Calculated properties

formula  symmetry  theory  volume per atom [Å^3/atom]  lab value
hexagonal indium mononitride  -  GGA-PBEsol  15.5  volume = 15.39 Å³/atom (diffraction)
orthorhombic HfO4Ti  Pmn21  GGA-PBE  19.0  -
tetragonal S16Si4SnTi3  I-4m2  PBE+D3(BJ)  21.8  -
EuGe2-type calcium disilicide  -  PET-MAD-S 1.6 (machine-learned potential)  21.3  volume = 22.25 Å³/atom (diffraction)
fergusonite yttrium orthotantalate  C2/c  GGA-PBEsol  12.1  YTaO4 (P2/c): volume = 12.21 Å³/atom (diffraction)
HfSSe  P3m1  PBE+D3(BJ)  22.9  -
Ga3NO3  P63/m  SevenNet-0 (machine-learned potential)  13.5  -
orthorhombic Hg2Te3Zn  Imm2  r²SCAN  33.0  -
trigonal CoGeTi  P31m  SevenNet-0 (machine-learned potential)  13.8  -
L10 AuPd  P4/mmm  CHGNet 0.3.0 (machine-learned potential)  16.7  -
monoclinic K2NbS6Ta  Pm  GGA-PBEsol  22.7  -
trigonal As2In6P3Sb  P31m  r²SCAN+rVV10  27.7  -